Simulation summary

* orthorhombic CrMnV3 (Cmcm): PBEsol heat of formation -0.20 eV per atom
* orthorhombic Fe2Ge3Mn3 (Fmmm): PBEsol net spin moment 0.40 μB/atom
* monoclinic Co2MnSe6 (C2/m), 2D form, 2 layers thick: LDA net spin moment 0.31 μB/atom
* tetragonal NiRuSi2Sr2 (P-4m2): PBEsol+DMFT maximum long-time d-shell magnetic moment in the paramagnetic phase 0.067 μ_B, largest instantaneous d-shell moment m_inst 1.395 μ_B, effective mass enhancement 1.055
* orthorhombic Au2Zn3 (Fdd2): mBEEF electronic DOS in a window of about ±0.2 eV centered on the Fermi energy 0.241 states/eV per atom
* AuPt2Sn4, (0001) surface slab, ~9 Å thick, indexed on the ordered crystal's axes, outermost Sn replaced by Ge: MVS (remark: doubtful) electronic DOS in a window of about ±0.2 eV centered on the Fermi energy 0.563 states/eV per atom
* tetragonal CrTa3(110) surface (P4/mmm), 8.9 Å thick film: PBEsol E_surf 2.70 J m-2
* monoclinic AlCo4GaZr4 (C2/m): r2SCAN density ρ 7.352 g/cm3, average distance from each atom to its closest neighbor 2.510 Å, lattice parameter along the a axis 8.541 Å, lattice constant b 5.221 Å, unit cell dimension c 7.995 Å, angle β between the conventional lattice vectors a and c 117.9 deg
* Pd2InSb (P-6m2), Ga substituting for In, 1 in 8: r2SCAN electronic DOS in a window of about ±0.4 eV centered on the Fermi energy 0.467 states/eV per atom
* monoclinic As6Ga6InSb (Cm), neutral V_Ga defect (site 3 of 6), calculated in a cell of 42 atoms: HSE06 (remark: doubtful) total spin moment per cell 1 μ_B, maximum local spin moment 0.210 μ_B
* orthorhombic Hf2O8TiV (Pmmm), neutral v_Hf defect (site 2 of 2), 36-atom cell, μ_i = μ_i(pure element): HSE06 (remark: doubtful: it includes the strain energy of another functional's geometry) formation energy E_f 13.88 eV
* SnGe8C (Cm), Al substituting for Ge (site 4 of 8), 1 in 24: PBEsol substitution energy E_sub 0.32 eV
* SrCuNiP2 (I-4m2), (100) surface, 10.0 Å film: PBEsol electron work function 3.55 eV
* LiBC (P-6m2): HSEsol V/N 7.5 Å^3/atom
* Ti2Al (Pnma), (010) surface, 9.0 Å film: MS-B86bl (remark: doubtful: it includes the strain energy of another functional's geometry) E_surf 1.99 J m-2
* wurtz-stannite Cu2MgS4Si: WC computed maximum gap around the Fermi energy 1.949 eV, computed HOMO-LUMO gap 1.949 eV [lab value: band gap 3.2 eV (powder, UV/Vis/NIR diffuse reflectance)]